DFT results

Crystal	Space group	Case	expt.	Theory	Remark	Ionization potential [eV]
SrTe	-	(001) film, about 13 Å thick, with Sn for the outermost Sr	-	DFT (PBE)	-	4.8
TiZrO4 (001) surface	P2/c	10.2 Å film	-	HSE06 hybrid DFT	-	7.1
SiGe (11-20) surface	P3m1	4.0 Å film, hydrogen-capped	-	rev-vdW-DF2	-	5.2
α-Ga2O3	R-3c	(0001) surface, 9.0 Å film	-	PBE+D3(BJ)	-	7.0
BiSbTe3	R3m	sheet, 1 layer	-	PBE+D3	doubtful	5.0
MoWTe2S2	-	two-dimensional structure	-	HSE06 hybrid DFT	-	5.3
Sn3Ti2S10	C2/m	two-dimensional structure, 1 layer	-	PBE+D3(BJ)	-	6.4
ZrHfO4 (110) surface	I4_1/a	5.4 Å film	-	DFT (PBE)	-	5.1
HfGeO4 (100) surface	I-4m2	3.9 Å film	-	HSE06@PBE	-	9.1
HfCdO3 (001) surface	C2/m	21.2 Å film	-	r2SCAN meta-GGA	-	6.4
Ge2TeSe	-	sheet	-	DFT (PBEsol)	-	4.3
In3GaTe4	I-42m	(100) surface, 4.1 Å film	-	DFT (PBE)	-	4.5
columbite-type SnO2 (010) surface	-	5.8 Å film	SnO2 (rutile, P42/mnm): ionisation energy 8.5 eV	DFT (PBE)	-	7.4
B2NP (11-20) surface	P3m1	7.2 Å film	-	DFT (PBEsol)	-	4.9
wurtzite CdSe	P63mc	(11-20) surface, 8.6 Å film	CdSe (P63mc): ionisation energy 6.6 eV (photoemission threshold)	revTPSS	-	5.9
Al5P4As (11-20) surface	R3m	5.9 Å film	-	DFT-LDA	-	5.6
SnPbTe2 (110) surface	P4/mmm	12.7 Å film	-	r2SCAN meta-GGA	-	4.3
hexagonal CdTe (11-20) surface	-	6.9 Å film	CdTe (F-43m): ionisation energy 5.9 eV (photoemission threshold)	PBE+D3(BJ)	-	5.4
cubic SrF2 (111) surface	Fm-3m	16.6 Å film	SrF2 (Fm-3m): ionisation energy 10.96 eV (printed as work function, Fermi energy plus half the gap)	HSEsol	-	9.4
GeS2	P4_2/nmc	two-dimensional structure, 2 layers	-	PBE+D3	-	5.7
alpha-cristobalite GeO2	P41212	(001) surface, 14.4 Å film	-	HSE06@PBE	-	9.4
wurtzite AlN (10-10) surface	-	16.2 Å film	AlN (P63mc): ionisation energy 9.5 eV (air-exposed epitaxial film, unchanged after sputter and anneal, synchrotron ARUPS)	PBE+D3	-	5.6
zinc-blende CdO (110) surface	-	9.1 Å film	-	DFT (PBE)	-	5.6
BN	Fmm2	two-dimensional structure, 1 layer	-	r2SCAN meta-GGA	-	6.1